Simulation summary

Formula & Space group & System & Method & Remark & Result & lab value \\
\hline
Hf2Ta2CN3 & #164 & - & r2SCAN meta-GGA & - & cell volume per atom 11.2 Å^3/atom & - \\
Nb5V & #12 & - & GGA-PBEsol & - & cell volume per atom 16.8 Å^3/atom & - \\
TaNb3P4 & #8 & W replacing Ta (W(Ta)) (site 2 of 2), 1 out of 4 & SCAN+rVV10 & - & density of electronic states g(E) within roughly 0.4 eV on either side of the Fermi level 0.258 states/eV per atom & - \\
Cr3Si-type trimolybdenum silicide & - & Pb replacing Si (Pb(Si)), 1 out of 8 & r2SCAN meta-GGA & - & density of electronic states g(E) within roughly 0.4 eV on either side of the Fermi level 0.478 states/eV per atom & - \\
Rb2NaRhBr6 & #164 & (11-20) face, 11.0 Å thick & HSE12s & - & calculated electronic band gap 3.09 eV & - \\
YbOCl & C2/m & - & r2SCAN+D3(BJ) & - & cell volume per atom 18.0 Å^3/atom & - \\
scandium(III) sulfide & #70 & - & HSE06 hybrid DFT & - & formation enthalpy -2.18 eV per atom & formation enthalpy = -1171.5 kJ/mol (298 K) \\
germanium carbide & #36 & - & HSE06 hybrid DFT & - & calculated electronic band gap 2.90 eV & - \\
Cs2NaLi3As2 & Pm & Hg substituting for Na, 1 in 4 & mBEEF & - & total spin moment ms of the cell 1.002 μ_B; maximum spin magnetic moment on a single atom 0.122 μ_B & - \\
LaYS3 & P21/m & (110) surface, 10.6 Å film & GGA-PBEsol & - & CBM depth below vacuum 4.48 eV & - \\
Sr2CN2ClBr & #8 & Ga replacing C (Ga(C)), Ga doping level: 25% & vdW-DF-C09 & - & total spin moment ms of the cell 1 μ_B; maximum spin magnetic moment on a single atom 0.559 μ_B & - \\
Ge2BiSbSe5 & #8 & - & r2SCAN meta-GGA & - & length of lattice vector a 12.87 Å; b 5.760 Å; lattice constant c 9.090 Å & - \\
W2Al5 & #127 & - & EAM (force field) & - & isotropic shear modulus μ (Hill approximation) 29.99 GPa; E_Hill 80.38 GPa; elastic modulus C11 107.0 GPa; elastic modulus C12 52.98 GPa; elastic modulus C13 65.75 GPa; elastic modulus C33 216.7 GPa & - \\
germanium ditelluride & #122 & (110) face, 8.3 Å thick & DFT-LDA & - & calculated direct gap Eg,dir 0.201 eV & - \\
Co7Ni & #225 & - & SevenNet-l3i5 (machine-learned potential) & - & isotropic shear modulus μ (Hill approximation) 71.77 GPa; E_Hill 182.8 GPa; elastic modulus C11 176.2 GPa; elastic modulus C12 113.8 GPa; elastic modulus C44 124.0 GPa; ν (Hill average) 0.274 & - \\
V4AuSiC2 & P-6m2 & (11-20) surface, 7.3 Å film & r2SCAN+SOC & - & workfunction 4.16 eV & - \\
ZnBi2F12 & P-1 & - & SevenNet-0+D3(BJ) (machine-learned potential) & - & isotropic shear modulus μ (Hill approximation) 13.87 GPa; E_Hill 33.48 GPa; ν (Hill average) 0.207 & - \\
MgAg2SiS4 & #42 & - & HSE06 hybrid DFT & - & calculated electronic band gap 2.67 eV & - \\
MgCu6Si2 & P4/mmm & neutral Mg interstitial, 36-atom cell, from the pure elements & GGA-PBEsol & - & formation enthalpy 0.25 eV & - \\
HgZn4STe4 & #22 & - & GGA-PBEsol & - & absorption edge at α = 10 μm⁻¹ 1.697 eV; optical reflectivity at a wavelength of 589 nm 32.65 %; refractive index at 589 nm 3.496; extinction coefficient k at 589 nm 0.741; refractive index at 193 nm 1.406; extinction coefficient k at 193 nm 2.374 & - \\
Co3Pt13 & Amm2 & neutral Co vacancy (next to 2 Co and 10 Pt), 32-atom cell & r2SCAN meta-GGA & - & density of electronic states g(E) within roughly 0.4 eV on either side of the Fermi level 1.060 states/eV per atom; degree of spin polarisation around EF -25.42 %; total spin moment ms of the cell 19.84 μ_B; maximum spin magnetic moment on a single atom 2.395 μ_B & - \\
BaGa2Al4 & #65 & (100) face, 9.0 Å thick & vdW-DF2 & doubtful: it includes the strain energy of another functional's geometry & surface formation energy 0.58 J/m^2 & - \\
shandite-type Pd3Pb2Se2 & - & neutral Se vacancy (V(Se)), cell size N_atoms = 28 & GGA-PBEsol & - & density of electronic states g(E) within roughly 0.4 eV on either side of the Fermi level 0.386 states/eV per atom & - \\
half-Heusler ZrRuSb & - & (110) face, 11.1 Å thick & DFT-LDA & doubtful: it includes the strain energy of another functional's geometry & surface formation energy 1.70 J/m^2 & - \\
scandium niobate & #12 & (110) face, 11.1 Å thick & DFT-LDA & - & CBM depth below vacuum 3.86 eV & - \\
lead dioxide & #62 & - & optB86b-vdW & - & density of electronic states g(E) within roughly 0.4 eV on either side of the Fermi level 0.571 states/eV per atom & - \\
Ti6ZnAs2 & #157 & - & DFT-LDA & - & density of electronic states g(E) within roughly 0.4 eV on either side of the Fermi level 0.847 states/eV per atom & - \\
rhombohedral NdOF & R-3m & (11-20) surface, 3.9 Å film & SOGGA & - & net magnetization 1.00 μB/atom & - \\
TaPtSi & #11 & - & MACE-MPA-0 (machine-learned potential) & - & isotropic shear modulus μ (Hill approximation) 54.75 GPa; E_Hill 148.2 GPa; ν (Hill average) 0.354; polycrystalline longitudinal elastic wave velocity vl 4.124 km/s; aggregate shear-wave velocity VS 1.961 km/s; θD from elastic constants 262.2 K & TaPtSi (Pnma): Debye temperature = 318 K (polycrystal, calorimetric, low-temperature specific heat) \\
Ti6MoWSi8 & #65 & - & MACE-MPA-0 (machine-learned potential) & - & aggregate shear-wave velocity VS 3.263 km/s; θD from elastic constants 447.1 K & - \\
VMo2 & #12 & - & GGA-PBEsol & - & compression modulus 256 GPa & - \\
MgZn2Al2 & #139 & (100) face, 9.7 Å thick & HSE06 hybrid DFT & doubtful: it includes the strain energy of another functional's geometry & surface formation energy 1.05 J/m^2 & - \\